Calculated properties

* wolframite TaInO₄, uniaxially strained by -0.5% along [010]: r2SCAN+SOC cell volume per atom 12.1 Å^3/atom [experiment: unstrained TaInO4 (P2/c): volume = 11.98 Å³/atom (diffraction)]
* MgCd4Se2Te3 (R3m): vdW-DF2 cell volume per atom 35.8 Å^3/atom
* WC-type MoN (P-6m2): LDA cell volume per atom 9.8 Å^3/atom [experiment: MoN (P63mc): volume = 10.01 Å³/atom (diffraction)]
* Hg₅Cd₂Te₇ (R3m): Stillinger-Weber (force field) cell volume per atom 33.8 Å^3/atom
* Pb₄S₂SeTe (Cm): PBEsol cell volume per atom 28.1 Å^3/atom
* GaAlNi₄Hf₄Sb₂ (I4̄): SevenNet-l3i5 (machine-learned potential) cell volume per atom 18.4 Å^3/atom
* NiPd₄ (I4/mmm), uniaxially strained by +2% along [110]: r2SCAN cell volume per atom 14.2 Å^3/atom
* RhCoLa (Imma): PBEsol (remark: not the ground state) cell volume per atom 16.8 Å^3/atom
* Zn₃CdSe₃Te (P3m1), uniaxially strained by -0.75% along [112̄0]: optPBE-vdW cell volume per atom 26.8 Å^3/atom
* GaLa₂Ca (P4mm): r2SCAN cell volume per atom 32.6 Å^3/atom
* Zn₂SSe (P4̄m2): PBEsol+U cell volume per atom 20.3 Å^3/atom
* Ga₇N₃Sb₂As₂ (P1): PET-OMat-S (machine-learned potential) cell volume per atom 18.9 Å^3/atom
* Al2NP (Pmn21), at 3 GPa: MS-B86bl cell volume per atom 14.5 Å^3/atom
* PtCoCa₂N (P4/mmm): PET-OMat-S (machine-learned potential) cell volume per atom 17.6 Å^3/atom
* ZnMg₃STe₃ (R3m): r2SCAN cell volume per atom 29.5 Å^3/atom
* BiMgRb (P4/nmm): r2SCAN+rVV10 cell volume per atom 35.4 Å^3/atom